- monoclinic Ta$_{2}$W$_{5}$ (space group C2/m), isolated Cu impurity: r²SCAN enthalpy of solution of Cu 1.90 eV, Cu solution enthalpy at saturation 1.90 eV, Cu impurity relaxation volume Ω$_{rel}$ -2.4 Å^3, excess of the dissolution enthalpy at saturation over its element-referenced value 0.00 eV
- monoclinic PbVO$_{4}$ (space group C2/c): r2SCAN+U D$_{calc}$ 5.67 g/cc, ΔE vs. competing phases 25 meV atom⁻¹
- KCaAs (space group P4/nmm): r²SCAN volume per atom 33.3 A^3/atom
- orthorhombic KGdOF$_{2}$ (space group Pnma), (001) surface: r²SCAN (remark: perhaps lowered by a distortion) specific surface energy 0.52 J/m²
- rhombohedral K$_{3}$NaLa$_{4}$O$_{8}$ (space group R3m): r²SCAN volume per atom 18.4 A^3/atom
- monoclinic Li$_{4}$Sc$_{3}$Zr$_{7}$Co$_{8}$Cu$_{3}$Sn$_{6}$Sb$_{4}$ (space group Cm): r²SCAN volume per atom 17.0 A^3/atom
- orthorhombic Ti$_{13}$W$_{2}$O$_{32}$ (space group Pmm2), (010) surface, on: anion: r2SCAN+U anion-site hydrogen adsorption energy ΔE$_{ads}$ -0.48 eV
- trigonal PbGaF$_{7}$ (space group P3$_{1}$21), Ag at an interstitial site (Ag$_{i}$): r²SCAN Ag–host binding energy for a single guest atom 1.09 eV, relaxation volume of one Ag interstitial 48.7 Å^3, ΔM$_{tot}$ of the cell on adding one Ag atom 1 Bohr magnetons
- trigonal Ca$_{5}$SnTe$_{6}$ (space group P$\bar{3}$m1), (01$\bar{1}$2) surface: r2SCAN+rVV10 specific surface energy 0.55 J/m²
- rhombohedral LiV$_{6}$O$_{7}$ (space group R$\bar{3}$m): r²SCAN D$_{calc}$ 5.25 g/cc, ΔE vs. competing phases 67 meV atom⁻¹, cohesive energy (E$_{coh}$) 5.83 eV/atom, DOS(E$_{F}$) 0.24 per eV per atom
- Ge3TeSe2 (space group P3m1): HSE computed VBM–CBM gap 0.65 eV
- trigonal Al$_{14}$As$_{3}$P$_{11}$ (space group P3): r2SCAN+rVV10 total magnetic moment per atom 0.00 μ_B/atom
- monoclinic TiVO$_{4}$(OH) (space group P2$_{1}$/c): r2SCAN+U D$_{calc}$ 3.17 g/cc, ΔE vs. competing phases 6 meV atom⁻¹
- monoclinic NaAlSe$_{2}$ (space group Cc), (11$\bar{1}$) surface: r²SCAN specific surface energy 0.40 J/m²
- monoclinic NaGeNbO$_{5}$ (space group P2$_{1}$/c): r²SCAN D$_{calc}$ 4.33 g/cc, ΔE vs. competing phases -8 meV atom⁻¹, cohesive energy (E$_{coh}$) 5.60 eV/atom
- trigonal zinc hydroxyfluoride (Zn(OH)F) (space group P$\bar{3}$m1): HSE06+D3 total magnetic moment per atom 0.00 μ_B/atom
- rhombohedral Zn$_{11}$Mn$_{6}$Fe$_{6}$O$_{32}$ (space group R32): r2SCAN+U shear elastic modulus 70 GPa, elastic modulus 185 GPa
- CuPd2Te2 (space group C2): r²SCAN D$_{calc}$ 8.40 g/cc, ΔE vs. competing phases 49 meV atom⁻¹, cohesive energy (E$_{coh}$) 3.58 eV/atom, DOS(E$_{F}$) 0.52 per eV per atom
- orthorhombic Ba$_{2}$LuZrHO$_{5}$ (space group Pmc2$_{1}$): r²SCAN ΔH$_{f}$ -3.15 eV/atom
- orthorhombic K$_{3}$InAs$_{2}$ (space group Ibam), (100) surface: r2SCAN+rVV10 ionization potential (IP) 2.46 eV
- monoclinic CaLu$_{4}$ZrN$_{6}$ (space group C2/m): HSE computed VBM–CBM gap 0.99 eV
- Th2CAs (space group R-3m), (10-14) surface: r2SCAN+rVV10 work function 2.87 eV
- rhombohedral Co$_{3}$NiAlSi$_{3}$ (space group R3), (11$\bar{2}$3) surface: RPBE carbon adsorption energy calculated with the RPBE functional 2.06 eV
- hexagonal germanium (Ge) (space group P6$_{1}$22): r2SCAN+rVV10 volume per atom 24.4 A^3/atom; vs expt.: Ge (Fd-3m): volume 22.64 Å³/atom (298 K, diffraction)
- Ba4Nd2Cu5TaO14 (space group P4/mmm): r²SCAN D$_{calc}$ 7.01 g/cc, ΔE vs. competing phases -5 meV atom⁻¹, DOS(E$_{F}$) 0.11 per eV per atom
- monoclinic Cu$_{2}$CdSi$_{3}$Se$_{8}$ (space group C2): r²SCAN ΔH$_{f}$ -0.44 eV/atom
- scheelite-type thulium vanadate: r²SCAN (remark: 4f moments left out) total magnetic moment per atom 0.00 μ_B/atom
- monoclinic Fe$_{2}$MnGe (space group P2$_{1}$/m): r²SCAN ΔH$_{f}$ -0.08 eV/atom
- orthorhombic BeCN$_{2}$ (space group Cmc2$_{1}$): r2SCAN+rVV10 shear elastic modulus 95 GPa, elastic modulus 246 GPa
- monoclinic HgBeO$_{2}$ (space group P2$_{1}$): r2SCAN+rVV10 ΔH$_{f}$ -1.64 eV/atom
- monoclinic W$_{3}$TcAs$_{8}$ (space group C2/m): r²SCAN bulk modulus 154 GPa
- triclinic K$_{6}$YZr$_{4}$Se$_{10}$ (space group P$\bar{1}$): r2SCAN+rVV10 bulk modulus 42 GPa